Simulation summary

We ran HSE06 on the (001) surface plane of lanthanum cobaltate [Pnma] (5.4 Å thick film) and found that its theoretical band gap is 2.7 eV. Experiment gives bulk LaCoO3 (R-3c) a band gap of 0.3 eV.

When LaIn2S4 [Cmmm] is calculated with WC, the theoretical band gap is 0.0 eV.

When TlIn4I5 [Immm] is calculated with HSE03, the theoretical band gap is 1.8 eV.

We ran HSE06 on the (101) surface plane of Ti3Sb [I4/mcm] (7.0 Å thick film) and found that its theoretical band gap is 0.0 eV. Experiment gives bulk Ti3Sb (Pm-3n) a band gap of 0 eV (a metal, no gap).

When CsVN2 [I41/amd] is calculated with DD-PBE0, the theoretical band gap is 0.8 eV.

When lithium metatitanate [C2/c] is calculated with r²SCAN, the theoretical band gap is 2.9 eV.

We ran r²SCAN+SOC on the (110) surface plane of Ag13In2 [P-1] (7.8 Å thick film) and found that its theoretical band gap is 0.0 eV.

We ran HSE06 on the (100) surface plane of K2HgGeSe4 [I-42m] (15.9 Å thick film) and found that its theoretical band gap is 2.6 eV.

When zirconium digermanide [P21/m] is calculated with r²SCAN+SOC, the theoretical band gap is 0.0 eV. In experiments on ZrGe2 (oC12 (ZrSi2), Cmcm), the band gap is 0 eV (a metal, no gap).

We ran PBEsol on SrRhF6 [R-3m] and found that its theoretical band gap is 0.0 eV.

We ran HSE06 on the (110) surface of V5RhPt4 [P4/mmm] (3.8 Å film) and found that its theoretical band gap is 0.0 eV.

We ran r²SCAN on the (11-20) surface plane of HgZn4SeTe4 [R3m] (8.6 Å thick film) and found that its theoretical band gap is 1.8 eV.